WMoS4 [P-3m1] by HSE06 → computed bandgap energy 1.34 eV; vs measured: WMoS4 (alloy, P63/mmc): band gap 1.4 eV (photoluminescence at ambient conditions)
trigonal LiNaSbCl6 [P-31c] by HSE06 → computed bandgap energy 0.80 eV
hexagonal Y4BaSi3O13 [P63] by HSE06 → computed bandgap energy 6.24 eV
orthorhombic CoAsS [Pmn21] by HSE06 → computed bandgap energy 0.82 eV; vs measured: CoAsS (cobaltite, Pca21): band gap 0.5 eV